Calculated properties

We ran rVV10 on orthorhombic Rb2MnS2 (Ibam, #72) and found that its total magnetic moment per atom is 1.0 μB/atom.
We ran DFT (PBEsol) on trigonal Cu2CdSnO4 (P-3m1, #164) (+1% biaxial strain in the (10-10) plane) (remark: doubtful) and found that its total magnetic moment per atom is 0.1 μB/atom.
When cubic Fe4N (Pm-3m, #221) is calculated with WC, the total magnetic moment per atom is 1.5 μB/atom. Experimentally, it has a saturation moment per atom of 1.772 μB (powder, magnetization).
When monoclinic Cr3S4 is calculated with DFT (PBEsol) (remark: not the ground state), the total magnetic moment per atom is 1.3 μB/atom.
We ran DFT (r2SCAN) on tetragonal NaMnRuO4 (P4322, #95) and found that its total magnetic moment per atom is 1.1 μB/atom.
When CoTi (Pm-3m) is calculated with DFT (PBEsol) (remark: doubtful), the total magnetic moment per atom is 0.3 μB/atom.
We ran DFT (PBE) on tetragonal Fe2PtPd (P4/mmm, #123) and found that its total magnetic moment per atom is 1.6 μB/atom.
When CoCu3 (P-6m2) is calculated with DFT (PBEsol), the total magnetic moment per atom is 0.4 μB/atom.
When monoclinic Cr3MnS4 (P2/m, #10) is calculated with WC (remark: not the ground state), the total magnetic moment per atom is 1.2 μB/atom.
When tetrataenite (NiFe) is calculated with r2SCAN+rVV10, the total magnetic moment per atom is 1.8 μB/atom. In experiments on Fe0.5Ni0.5 (alloy, Fm-3m), the saturation moment per atom is 1.69 μB (experimental value quoted from Swartzendruber et al.).
When tetragonal Fe2RhNi (P4/mmm, #123) (+1.5% uniaxial strain along [001], other dimensions held) is calculated with DFT (PBE), the total magnetic moment per atom is 1.9 μB/atom.
We ran hybrid DFT (HSE06) on NiAs-type CrTe (P63/mmc) (spins ferromagnetic) and found that its total magnetic moment per atom is 2.0 μB/atom. In experiments on CrTe (P63/mmc), the saturation moment per atom is 1.2 μB (extrapolated to 0 K).
When Sr5Cr3O10 (I4/mmm) is calculated with DFT (r2SCAN), the total magnetic moment per atom is 0.1 μB/atom.
We ran hybrid DFT (HSE06) on aragonite-type NdBO3 (at 3 GPa) and found that its total magnetic moment per atom is 0.6 μB/atom.
When hexagonal Sc2CoSiN4 (P-6m2, #187) is calculated with DFT (PBE) (remark: doubtful), the total magnetic moment per atom is 0.2 μB/atom.
When orthorhombic K2FeO3 (Cmcm, #63) is calculated with DFT (PBEsol), the total magnetic moment per atom is 0.0 μB/atom.
We ran DFT (PBE) on orthorhombic Ti3VO8 (Cmmm, #65) (started as Cmmm (form 1)) and found that its total magnetic moment per atom is 0.1 μB/atom.
We ran DFT (PBEsol) on orthorhombic TaV3O8 (Cmmm, #65) (+1.6% biaxial strain in the (100) plane, other dimensions held) and found that its total magnetic moment per atom is 0.3 μB/atom.
We ran PBE+U on monoclinic Pb2MnMoO6 (C2/m, #12) and found that its total magnetic moment per atom is 0.0 μB/atom.
We ran MS2 on La2TiFeO6 (R-3) (+1% biaxial strain in the (0001) plane) and found that its total magnetic moment per atom is 0.0 μB/atom.
We ran DFT (PBEsol) on tetragonal PrBiTe2Cl2 (P4mm, #99) and found that its total magnetic moment per atom is 0.3 μB/atom.
When C1b AuMnSb is calculated with DFT (r2SCAN) (remark: not the ground state), the total magnetic moment per atom is 1.6 μB/atom.
When T-phase BiFeO3 (on the lattice of BiRuO3) is calculated with DFT (PBEsol), the total magnetic moment per atom is 0.7 μB/atom. Experimentally, BiFeO3 (perovskite) has a saturation moment per atom of 0.01 μB (in a saturating field, 5 K, weak ferromagnetism of canted antiferromagnet, epitaxial film, SQUID magnetometry).
When tetragonal CrFeB2 (I41md, #109) (+2% uniaxial strain along [110], other dimensions held) is calculated with DFT (PBE), the total magnetic moment per atom is 0.5 μB/atom.
When hexagonal La2MnSi3 (P6/mmm, #191) is calculated with DFT (PBE), the total magnetic moment per atom is 0.0 μB/atom.
We ran PBE+U on trigonal RbFeSnO4 (P31c, #159) and found that its total magnetic moment per atom is 0.0 μB/atom.
When trigonal MnZn4S5 (P3m1, #156) (+4.5% shear strain between [0001] and [1-100]) is calculated with DFT-LDA, the total magnetic moment per atom is 0.5 μB/atom.
When monoclinic LiHgMnF6 (C2/c, #15) is calculated with PBE+U, the total magnetic moment per atom is 0.4 μB/atom.
We ran hybrid DFT (HSE06) on cubic Rb2DyCuCl6 (Fm-3m, #225) and found that its total magnetic moment per atom is 0.5 μB/atom.
We ran DFT (PBE) on trigonal ordered MnTe0.5Se0.5 (P3m1, #156) (spins ferromagnetic) and found that its total magnetic moment per atom is 2.5 μB/atom.
When orthorhombic La2Co3Ge3Si2 (Ibam, #72) is calculated with DFT (PBE), the total magnetic moment per atom is 0.1 μB/atom.
When trigonal CoPtNi (P3m1, #156) is calculated with DFT (PBEsol), the total magnetic moment per atom is 0.9 μB/atom.